DFT results

tetragonal CoSnF6 (I4/m, No. 87), AFM, alternating (110) planes; r2SCAN; magnetic moment: 0.00 μ_B/atom
cubic TiTaFeCo (F-43m, No. 216), -3% biaxial strain parallel to (001); EAM (force field); mean atomic volume: 13.9 Å³/atom
SO2 (P1); HSE06+D3(BJ); calculated direct band gap: 4.564 eV
MnSn2 (I4/mcm); r2SCAN; electronic density of states near the Fermi level (within about 0.2 eV): 0.619 states/eV per atom; spin polarization near the Fermi level: -36.35 %; largest atomic spin magnetic moment: 3.681 μB; vs lab value: ordered moment 2.33 μB (for Mn)
tetragonal LiAgSO4 (I-4, No. 82); MACE-MPA-0 (machine-learned potential) (remark: without LO-TO splitting); maximum zone-center phonon frequency (no LO-TO splitting): 1010 cm⁻¹
4H-ZnS; G0W0+BSE; median photon energy of the optical transitions: 6.236 eV
orthorhombic CH2ClI (Pna21, No. 33), -0.5% biaxial strain parallel to (001); rVV10; m_e*: 1.19 m0
LaY2Zn6Al6 (Fmmm); PET-OMat-S (machine-learned potential); E_f: -0.43 eV atom⁻¹
orthorhombic VGeO4 (Pmmn, No. 59); HSE06; magnetic moment: 0.17 μ_B/atom
cubic Ba2WInO6 (Fm-3m, No. 225), keeping the Ba2WAlO6 lattice; r2SCAN; B_0: 284 GPa
rhombohedral Li4CuBr5 (R3m, No. 160); PBEsol; directionally averaged hole effective mass (harmonic mean): 0.988 m0
rhombohedral RbGeCl3 (R-3, No. 148); PET-MAD-S 1.6 (machine-learned potential); mean atomic volume: 37.5 Å³/atom; vs lab value: RbGeCl3 (P21/m): volume 30.86 Å³/atom (diffraction)
Fe3Pt12Cu (P4/mmm); LDA (remark: not the ground state); electronic density of states near the Fermi level (within about 0.4 eV): 1.014 states/eV per atom; spin polarization near the Fermi level: -28.64 %; largest atomic spin magnetic moment: 3.221 μB
FePtF6 (P-31c), spins alternating (0001) planes; HSE06; largest atomic spin magnetic moment: 3.758 μB
tetragonal Ru2CoPtNi2 (P4mm, No. 99), keeping the Fe2CoPtNi2 lattice; r2SCAN (remark: doubtful); element-resolved orbital moment for the most magnetic element: 0.069 μB
cubic ZrN; PBEsol; C44: 121.0 GPa; polycrystalline Poisson's ratio ν (Hill average): 0.253; v_L (polycrystal): 8.078 km/s; transverse elastic wave velocity in the polycrystal: 4.644 km/s; Debye temperature (elastic): 674.3 K; vs lab value: C44 138 GPa (rock salt), Poisson's ratio 0.25, Debye temperature 515 K (B1, calorimetric, computed per mole of metal atoms, not per mole of all atoms, low-temperature specific heat)
rhombohedral LaYO3 (R-3, No. 148), -1.5% biaxial strain parallel to (11-20); r2SCAN; strain energy per atom: 3.979 meV per atom; average in-plane stress (tensile positive): -2.687 GPa
hexagonal LuAl2Ga6 (P6/mmm, No. 191); PBEsol; calculated energy gap: 0.00 eV
orthorhombic Ge2Si7C (Imm2, No. 44); LDA (remark: doubtful: it includes the strain energy of another functional's geometry); E_f: 0.21 eV atom⁻¹
monoclinic ordered Hf0.5Ti0.5GeO4 (C2/m, No. 12); MACE-MPA-0 (machine-learned potential); B_0: 194 GPa
rhombohedral CuMn2GeO6 (R3, No. 146); PET-OMat-S (machine-learned potential); lowest ω_opt(Γ) (< 0 if imaginary): 91.20 cm⁻¹
orthorhombic Zr3GeAs (Cmcm, No. 63); LDA (remark: doubtful: it includes the strain energy of another functional's geometry); E_f: -0.82 eV atom⁻¹
Ru2RhAl3 (P4/mmm); PBEsol; electronic density of states near the Fermi level (within about 0.2 eV): 0.609 states/eV per atom
orthorhombic Lu8AsPS4 (Amm2, No. 38); r2SCAN; mean atomic volume: 21.2 Å³/atom